DFT results

compound & symmetry & case & functional & remark & result & experimental value \\
\hline
Nb$_{2}$PtLi$_{3}$ & Pmm2 & - & vdW-DF-cx & - & D(E) averaged from about 0.2 eV below to about 0.2 eV above E$_{F}$ 0.605 states/eV per atom & - \\
K2NaYCl6 & R-3 & +1.5% biaxial strain in the (0001) plane & GGA-PBEsol & - & median photon energy of the optical transitions 9.170 eV; strain energy per atom 0.837 meV per atom; mean in-plane normal stress in the tension-positive convention 0.532 GPa & - \\
YLuLa$_{2}$O$_{6}$ & P$\bar{3}$m1 & - & MACE-MPA-0 (machine-learned potential) & - & G$_{H}$ 31.81 GPa; polycrystalline Young's modulus (Hill) 87.13 GPa; C$_{11}$ 178.1 GPa; C$_{12}$ 142.8 GPa; C$_{13}$ 63.03 GPa; C$_{33}$ 143.7 GPa & - \\
LaHBrI & P$\bar{3}$m1 & - & r2SCAN+D3(BJ) & - & mass density 5.202 g/cm3; average nearest-neighbor distance 2.777 Å; unit-cell parameter a 4.158 Å; c-axis lattice parameter 14.78 Å; mean distance d$_{avg}$ of the 3 nearest atoms from the La site 2.401 Å & - \\
Sc$_{2}$InAuSe$_{4}$ & P2/m & - & LDA & - & E$_{form}$ -1.0 eV atom⁻¹ & - \\
W$_{2}$Mo$_{2}$NbCrC$_{6}$ & Cm & -3.6% isotropic strain within the (001) plane & HISS & - & theoretical band gap 0.0 eV & - \\
ordered Cs$_{1.5}$Na$_{1.5}$As & P3m1 & - & MACE-MPA-0 (machine-learned potential) & - & G$_{H}$ 5.76 GPa; polycrystalline Young's modulus (Hill) 14.13 GPa; C$_{11}$ 26.01 GPa; C$_{12}$ 8.12 GPa; C$_{13}$ 4.87 GPa; C$_{33}$ 6.94 GPa & - \\
ordered InAlSb$_{0.5}$P$_{2.5}$ & I$\bar{4}$m2 & - & GGA-PBEsol & - & wavenumber of the lowest-lying optical phonon at the Brillouin zone centre (negative if imaginary) -49.63 cm^-1 & - \\
1T-NbSe$_{2}$ & - & uniaxial strain ∥ [11$\bar{2}$0]: -1.2% & LDA & - & cell volume per atom 20 Å^3/atom & unstrained NbSe2 (P-6m2): volume = 21.56 Å³/atom (diffraction) \\
Cs2HgSe2 & C2/m & on the lattice of Cs2HgPo2 & GGA-PBEsol & - & average nearest-neighbor distance 2.852 Å; d$_{avg}$ (Se site to first-shell neighbours) 2.429 Å & - \\
Ba$_{2}$ZnAl & Imm2 & - & HSE & without LO-TO splitting & maximum zone-center phonon frequency (no LO-TO splitting) 196 cm^-1 & - \\
BeCd$_{5}$Te$_{6}$ & P3m1 & - & LDA & - & m$_{e}$* 0.06 m0 & - \\
Mg$_{2}$SnZnSe$_{4}$ & C2/m & - & r²SCAN & - & cell volume per atom 22 Å^3/atom & - \\
C$_{18}$H$_{12}$N$_{4}$ & P$\bar{1}$ & - & PBEsol+D3(BJ) & doubtful & hole eff. mass (directional harmonic avg.) 0.955 m0 & - \\
ordered Mg$_{0.25}$Hg$_{0.25}$Zn$_{0.5}$O & I$\bar{4}$2m & - & r²SCAN & - & cell volume per atom 13 Å^3/atom & - \\
Mg$_{5}$PdIn$_{2}$ & I4/mmm & -1% isotropic strain within the (001) plane & GGA-PBEsol & doubtful & D(E) averaged from about 0.2 eV below to about 0.2 eV above E$_{F}$ 0.330 states/eV per atom & - \\